| Formula | Space group | Case | Functional | Mean atomic volume [Å3/atom] | experimental value |
|---|---|---|---|---|---|
| AlTaV | Imma, No. 74 | - | r2SCAN | 15.4 | - |
| C2LaNi | Amm2, No. 38 | - | vdW-DF-C09 | 13.6 | - |
| Ga2LaLuZr | I-4m2, No. 119 | - | r2SCAN | 24.9 | - |
| cubic perovskite LiO3Ta | - | - | SCAN+rVV10 | 12.0 | LiO3Ta (R3c): volume = 10.56 Å³/atom (diffraction) |
| SrPdAl3 | I4mm | - | vdW-DF3-opt1 | 20.8 | - |
| In3AlAs3Sb | R3m | - | AM05 | 28.8 | - |
| Sc2GaAlN4 | P4/mmm | +2.4% biaxial strain in the (001) plane | PBEsol | 10.5 | - |
| AsCa4NTe | Cmcm, No. 63 | - | PET-OMAD-S (machine-learned potential) | 23.9 | - |
| As3Ga2In4Sb3 | P3m1, No. 156 | -1% uniaxial strain along [1-100] | PBEsol | 29.4 | - |
| MgPd5 | Cmmm, No. 65 | - | PET-OMat-S (machine-learned potential) | 15.5 | - |
| CuMo4Nb2Pt | Pmmm, No. 47 | - | r2SCAN | 15.6 | - |
| 8H-CSi | - | at 2 GPa | r2SCAN | 10.2 | CSi (8-layer polytype, P63mc) at ambient pressure: volume = 10.34 Å³/atom (diffraction) |
| alpha-O7V2Zn2 | - | +3% biaxial strain in the (001) plane | r2SCAN | 13.6 | unstrained O7V2Zn2 (C2/m): volume = 12.71 Å³/atom (diffraction) |
| Ca6HfSe2S6 | Fm-3m | - | PET-OMat-S (machine-learned potential) | 25.3 | - |
| ordered Hf0.5Ti1.5SiC3 | P3m1, No. 156 | - | optB88-vdW | 12.7 | - |
| W2GaC | Cm | - | SevenNet-0 (machine-learned potential) | 13.4 | - |